DFT-PBEsol predicts that TaSF2 in P4/mmm, tetragonal (ε_biax = +1% in the (001) plane) has a mean atomic volume of 19 A^3/atom. DFT-r2SCAN gives europium digermanide in P6/mmm, hexagonal a magnetic moment of 2.3 μB/atom. DFT-r2SCAN gives RuCoSi2 in P4/mmm, tetragonal a DOS within ~0.2 eV of EF of 0.426 states/eV per atom and an avg. Fermi velocity vF of 4.004 10⁵ m/s. PET-OMat-S+D3(BJ) (machine-learned potential) gives rhombohedral tungsten(IV) sulfide (ε_biax = -0.75% in the (0001) plane) a mean atomic volume of 17 A^3/atom. Experimentally, unstrained WS2 (R3m) has a volume of 17.74 Å³/atom (diffraction). DFT-PBEsol predicts that Bi3AlIn2 in P3m1, trigonal (remark: doubtful) has a DOS within ~0.2 eV of EF of 0.065 states/eV per atom. DFT-PBEsol gives Ge3Si3N8 in R3 (-0.8% biaxial strain in the (0001) plane) a calculated minimum direct energy gap of 3.346 eV. DFT-PBE predicts that Ge2HfSnO6 in I4mm, tetragonal (at 6 GPa) has an average electron effective mass of 0.47 m_0. DFT-PBE gives SnCu2Au2Sb in I4mm, tetragonal (remark: doubtful: it includes the strain energy of another functional's geometry) a ΔHf of 0.0 eV atom⁻¹.